Calculated properties

At the HSE12s level, a neutral S-on-Sn antisite in a sheet of ZrSnS4 (36-atom cell) shows a calculated largest energy gap near the Fermi level of 2.046 eV and a calculated HOMO-LUMO gap of 2.046 eV.
At the HSE06 level, Ag2HgI4 [P-42m] shows a calculated largest energy gap near the Fermi level of 2.165 eV and a calculated HOMO-LUMO gap of 2.165 eV. In the lab, Ag2HgI4 (I-4) shows a band gap of 2.45 eV (nanostructure, diffuse reflectance).
At the HSE06 level, a Re-on-Ag substitution in chalcopyrite AgAlS2 (site fraction 1/8) (remark: doubtful: a hybrid seldom loses a moment, so this one has probably kept a false state from its start) shows a calculated largest energy gap near the Fermi level of 1.387 eV, a calculated HOMO-LUMO gap of 0.000 eV, a net spin magnetization integrated over the cell of 0.000 μ_B and a largest single-site spin moment (m_max) of 0.000 μ_B. Measurements on undoped AgAlS2 (I-42d) find a band gap of 3.13 eV (single crystal, room-temperature gap).
According to HSE06, a Te-on-Se substitution (site 2 of 2) in Hg4 S1 Se3 [No. 31] (site fraction 1/12) (remark: doubtful: the k-mesh, or the interpolation on it, may be too coarse) has a calculated largest energy gap near the Fermi level of 0.270 eV.
According to GGA-PBEsol, Al1 As5 Ga6 P2 [No. 8] has a calculated largest energy gap near the Fermi level of 0.938 eV and a calculated HOMO-LUMO gap of 0.938 eV.
At the DD-PBE0 level, a Ni-on-Mg substitution in Mg1 O2 [No. 205] (site fraction 1/16) shows a calculated largest energy gap near the Fermi level of 7.850 eV, a calculated HOMO-LUMO gap of 7.850 eV, a net spin magnetization integrated over the cell of 2 μ_B and a largest single-site spin moment (m_max) of 1.771 μ_B. Experimentally, Mg1 O2 (Pa-3) has an optical gap of 4.41 eV (nanostructure, UV-Vis absorption).
At the r2SCAN0 level, H6 K1 Mg2 Rb1 [No. 123] shows a calculated largest energy gap near the Fermi level of 4.557 eV and a calculated HOMO-LUMO gap of 4.557 eV.
At the GW (G₀W₀@r2SCAN) level, Al1 As2 Ga3 Sb2 [No. 6] shows a calculated largest energy gap near the Fermi level of 0.497 eV and a calculated HOMO-LUMO gap of 0.497 eV.
According to r2SCAN+rVV10, Cd substituting for In (next to 1 As and 3 P) in In2GaP2As [Cm] (1 in 12) has a calculated largest energy gap near the Fermi level of 0.792 eV and a calculated HOMO-LUMO gap of 0.000 eV.
At the HSE03 level, a neutral Cs antisite on the K site in Br4 Cs2 In1 K1 [No. 10] (simulation box of 32 atoms) shows a calculated largest energy gap near the Fermi level of 3.477 eV and a calculated HOMO-LUMO gap of 3.477 eV.
According to PBEsol+D3(BJ), Cl1 Rb1 [No. 160] has a calculated largest energy gap near the Fermi level of 4.670 eV and a calculated HOMO-LUMO gap of 4.670 eV. Experiment gives Cl1 Rb1 (rocksalt, Fm-3m) a band gap of 8.2 eV (80 K, direct, Γ15(3/2)-Γ1 interband threshold, optical absorption).
According to HSE06, Cd1 Pb1 Se1 Te1 [No. 160] has a calculated largest energy gap near the Fermi level of 1.963 eV and a calculated HOMO-LUMO gap of 1.963 eV.
According to HSE06, a Rb-on-Ba substitution (6-fold site) in Ba2 O4 Ti1 [No. 14] (site fraction 1/8) has a calculated largest energy gap near the Fermi level of 3.302 eV, a calculated HOMO-LUMO gap of 2.235 eV, a net spin magnetization integrated over the cell of 1 μ_B and a largest single-site spin moment (m_max) of 0.502 μ_B.
According to HSE06, a neutral O vacancy (4-fold site) in Ba1 Fe1 O8 S2 [No. 147] (simulation box of 36 atoms) (remark: doubtful) has a calculated largest energy gap near the Fermi level of 4.087 eV.
At the HSE06 level, a Ge-on-Si substitution in Ba1 O8 P2 Si1 [No. 12] (site fraction 1/4) shows a calculated largest energy gap near the Fermi level of 7.057 eV and a calculated HOMO-LUMO gap of 7.057 eV.
According to r²SCAN, Au2 Cs1 K3 Sb2 [No. 6] has a calculated largest energy gap near the Fermi level of 1.097 eV and a calculated HOMO-LUMO gap of 1.097 eV.
According to GGA-PBEsol, a F-on-O substitution (next to 3 Al and 1 Mg) in Al3 Ga1 Mg2 O8 [No. 160] (site fraction 1/32) has a calculated largest energy gap near the Fermi level of 3.324 eV and a calculated HOMO-LUMO gap of 0.000 eV.
According to HSE06, a N-on-O substitution (site 2 of 2) in Ca3 O6 Ru1 [No. 148] (site fraction 1/24) (remark: doubtful) has a calculated largest energy gap near the Fermi level of 1.014 eV.
According to HSE06, a Se-on-O substitution in Ni1 O6 Pb1 Sr3 [No. 167] (site fraction 1/24) has a calculated largest energy gap near the Fermi level of 1.897 eV, a calculated HOMO-LUMO gap of 1.897 eV, a net spin magnetization integrated over the cell of 8 μ_B and a largest single-site spin moment (m_max) of 1.706 μ_B.
According to HSE06+D3(BJ), a Zn-on-In substitution (site 3 of 8) in In8 S3 Se3 Te2 [No. 6] (site fraction 1/16) has a calculated largest energy gap near the Fermi level of 0.969 eV and a calculated HOMO-LUMO gap of 0.000 eV.
According to HSE06, Ni1 O5 Ti2 [No. 63] has a calculated largest energy gap near the Fermi level of 3.118 eV, a calculated HOMO-LUMO gap of 3.118 eV and a largest single-site spin moment (m_max) of 1.725 μ_B.
At the HSE06 level, the neutral Se self-interstitial in Cd5 Pb1 Se6 [No. 146] (simulation box of 24 atoms) shows a calculated largest energy gap near the Fermi level of 1.329 eV and a calculated HOMO-LUMO gap of 1.329 eV.
According to HSE06, a neutral N vacancy (site 2 of 3) in Al2 As1 B4 N5 [No. 146] (simulation box of 48 atoms) has a calculated largest energy gap near the Fermi level of 1.084 eV, a calculated HOMO-LUMO gap of 0.763 eV, a net spin magnetization integrated over the cell of 1 μ_B and a largest single-site spin moment (m_max) of 0.109 μ_B.
According to HSE06, Ni substituting for B in Cu2AlBSe4 [I-4] (1 in 4) (remark: doubtful: the run may have ended in a false, metastable or unconverged electronic or spin state) has a calculated largest energy gap near the Fermi level of 1.425 eV, a calculated HOMO-LUMO gap of 0.000 eV, a net spin magnetization integrated over the cell of 1 μ_B and a largest single-site spin moment (m_max) of 1.004 μ_B.
At the HISS level, Na4TiO4 [P-1] shows a calculated largest energy gap near the Fermi level of 5.799 eV and a calculated HOMO-LUMO gap of 5.799 eV.
According to TASK, geikielite (MgTiO3) [R-3] has a calculated largest energy gap near the Fermi level of 4.586 eV and a calculated HOMO-LUMO gap of 4.586 eV. Experimentally, MgTiO3 (R-3) has a band gap of 3.7 eV (298 K).
According to HSE06, antifluorite Mg2Si has a calculated largest energy gap near the Fermi level of 0.574 eV and a calculated HOMO-LUMO gap of 0.574 eV. As measured, it has a band gap of 0.78 eV (antifluorite).
According to B3PW91, a Ga-on-C substitution in Br1 C1 Cl1 N2 Sr2 [No. 8] (dopant: Ga, 25%) has a calculated largest energy gap near the Fermi level of 3.019 eV, a calculated HOMO-LUMO gap of 2.033 eV, a net spin magnetization integrated over the cell of 1 μ_B and a largest single-site spin moment (m_max) of 0.529 μ_B.
According to ωB97X, Pb8 S5 Se3 [No. 25] has a calculated largest energy gap near the Fermi level of 4.846 eV and a calculated HOMO-LUMO gap of 4.846 eV.
According to N12-SX, a Mo-on-Sb substitution (site 2 of 2) in hexagonal GeSb4Te7 [No. 164] (site fraction 1/12) has a calculated largest energy gap near the Fermi level of 0.487 eV, a calculated HOMO-LUMO gap of 0.487 eV, a net spin magnetization integrated over the cell of 3 μ_B and a largest single-site spin moment (m_max) of 2.270 μ_B. Experiment gives GeSb4Te7 (amorphous) an optical gap of 0.5 eV (film, optical transmission).
At the GW (G₀W₀@PBEsol) level, HgZn5S3Se3 [Pmm2] shows a calculated largest energy gap near the Fermi level of 1.648 eV and a calculated HOMO-LUMO gap of 1.648 eV.
At the HSE06 level, Al substituting for Si in Ba3Ga3Si2NbO14 [P321] (1 in 4) shows a calculated largest energy gap near the Fermi level of 4.639 eV, a calculated HOMO-LUMO gap of 0.543 eV, a net spin magnetization integrated over the cell of 1 μ_B and a largest single-site spin moment (m_max) of 0.613 μ_B.